DFT results

With DFT-PBEsol, we obtain for AlB2-type NbB2 in P6/mmm, No. 191 (shear strain of +3% between the [11-20] and [0001] directions) a calculated band gap of 0.00 eV. Experimentally, unstrained NbB2 (P6/mmm) has a band gap of 0 eV (a metal, no gap). With HSE06+D3, we obtain for the cadmium tin oxide CdSn3O4 in I4mm, No. 107 a calculated band gap of 0.82 eV.